DFT results

Crystal & Symmetry & System & Functional & Remark & Result & lab value \\
\hline
Sc$_{2}$Au$_{2}$Sn & P4/mbm, no. 127 & - & DFT-r2SCAN & - & average DOS within approximately ±0.2 eV of the Fermi level 0.369 states/eV per atom & - \\
TaSTe & - & sheet & DFT-PBEsol & - & average DOS within approximately ±0.2 eV of the Fermi level 0.772 states/eV per atom & - \\
TaAg$_{3}$ & Pm-3m, no. 221 & - & AM05 & - & average DOS within approximately ±0.2 eV of the Fermi level 1.783 states/eV per atom & - \\
PdSi & F-43m, no. 216 & - & DFT-r2SCAN & - & average DOS within approximately ±0.2 eV of the Fermi level 0.420 states/eV per atom; average v$_{F}$ 10.17 10⁵ m/s; ΔE relative to P213 303.8 meV per atom & - \\
Sr$_{2}$CdAlBi$_{4}$ & I-4m2, no. 119 & - & DFT-PBE & - & average DOS within approximately ±0.2 eV of the Fermi level 0.246 states/eV per atom & - \\
Ba$_{2}$CeWS$_{6}$ & P4/mmm, no. 123 & - & DFT-PBE & doubtful & average DOS within approximately ±0.2 eV of the Fermi level 0.478 states/eV per atom & - \\
PtFeCo$_{3}$Ni$_{3}$ & P4mm, no. 99 & (001) plane strained biaxially by -1.5% & DFT-PBEsol & - & average DOS within approximately ±0.2 eV of the Fermi level 1.137 states/eV per atom; spin polarization around the Fermi energy -67.15 %; largest local magnetic moment (spin contribution) 2.777 μ_B & - \\
CuCl$_{2}$ & - & two-dimensional crystal, biaxially strained in plane by +1% & DFT-PBE & doubtful & average DOS within approximately ±0.2 eV of the Fermi level 1.063 states/eV per atom & - \\
AuInSe2 & P3m1 & - & SCAN & - & average DOS within approximately ±0.2 eV of the Fermi level 0.170 states/eV per atom & - \\
NbWMo2 & P2/m & -2% biaxial strain in the (001) plane & revTPSS & - & average DOS within approximately ±0.2 eV of the Fermi level 0.463 states/eV per atom; average v$_{F}$ 7.457 10⁵ m/s; elastic strain energy 18.04 meV per atom; half-trace of the in-plane stress tensor (compression negative) -9.063 GPa & - \\
MgScGe$_{2}$ & Amm2, no. 38 & (001) biaxial strain, ε$_{∥}$ = +1.6%, ε$_{⊥}$ = 0 & DFT-PBEsol & - & average DOS within approximately ±0.2 eV of the Fermi level 0.473 states/eV per atom; average v$_{F}$ 4.186 10⁵ m/s; elastic strain energy 5.516 meV per atom; half-trace of the in-plane stress tensor (compression negative) 2.937 GPa & - \\
cubic antiperovskite Cu$_{3}$PdN & - & - & DFT (LDA) & - & average DOS within approximately ±0.2 eV of the Fermi level 0.091 states/eV per atom & - \\
Mn$_{3}$Sn & P6$_{3}$/mmc, no. 194 & ↑↓↑↓ spin stacking of (0001) planes & LAK & - & average DOS within approximately ±0.2 eV of the Fermi level 0.667 states/eV per atom; largest local magnetic moment (spin contribution) 4.011 μ_B; ΔE vs. FM start 69.56 meV per Mn atom & Mn3Sn (P63/mmc): ordered moment 3 μB (for Mn, by neutron diffraction) \\
LaMnZn2 & P4/mmm & -3% uniaxial strain along [100], other dimensions held & DFT-PBE & - & average DOS within approximately ±0.2 eV of the Fermi level 0.751 states/eV per atom; spin polarization around the Fermi energy -6.16 %; largest local magnetic moment (spin contribution) 3.276 μ_B & - \\
PbWS$_{3}$Se & P3m1, no. 156 & - & rev-vdW-DF2 & - & average DOS within approximately ±0.2 eV of the Fermi level 0.366 states/eV per atom & - \\
PdAuSn$_{8}$ & C222, no. 21 & - & DFT-r2SCAN & - & average DOS within approximately ±0.2 eV of the Fermi level 0.362 states/eV per atom & - \\
PdAu$_{7}$ & Cmmm, no. 65 & -3% [100] uniaxial strain & WC & - & average DOS within approximately ±0.2 eV of the Fermi level 0.319 states/eV per atom; uniaxial stress (tension positive) -2.087 GPa & - \\
B2 LaZn & - & - & DFT-r2SCAN & - & average DOS within approximately ±0.2 eV of the Fermi level 1.004 states/eV per atom; average v$_{F}$ 4.112 10⁵ m/s & - \\
CuInO$_{2}$ & P4mm, no. 99 & - & DFT-PBE & - & average DOS within approximately ±0.2 eV of the Fermi level 0.375 states/eV per atom; average v$_{F}$ 4.858 10⁵ m/s & - \\
B2 PdAl & Pm-3m & - & DFT-r2SCAN & - & average DOS within approximately ±0.2 eV of the Fermi level 0.302 states/eV per atom; average v$_{F}$ 10.27 10⁵ m/s; G$_{VRH}$ 59.01 GPa; aggregate Young's modulus Y (VRH) 158.9 GPa; elastic stiffness constant C$_{11}$ 212.7 GPa; elastic stiffness constant C$_{12}$ 152.2 GPa & - \\
YTiGe & P4/nmm, no. 129 & - & DFT-PBEsol & - & average DOS within approximately ±0.2 eV of the Fermi level 1.062 states/eV per atom & - \\
NaCd$_{4}$As$_{3}$ & R-3m, no. 166 & - & DFT-r2SCAN & - & average DOS within approximately ±0.2 eV of the Fermi level 0.023 states/eV per atom & - \\
InGaNAs & Pmm2 & -3% biaxial strain in the (100) plane & DFT-PBEsol & - & average DOS within approximately ±0.2 eV of the Fermi level 0.162 states/eV per atom; average v$_{F}$ 3.630 10⁵ m/s; half-trace of the in-plane stress tensor (compression negative) -4.288 GPa & - \\
YRe$_{2}$SiC & Cmcm, no. 63 & (001) plane strained biaxially by +1% & DFT-PBE & - & average DOS within approximately ±0.2 eV of the Fermi level 0.458 states/eV per atom; elastic strain energy 2.550 meV per atom; half-trace of the in-plane stress tensor (compression negative) 2.967 GPa & - \\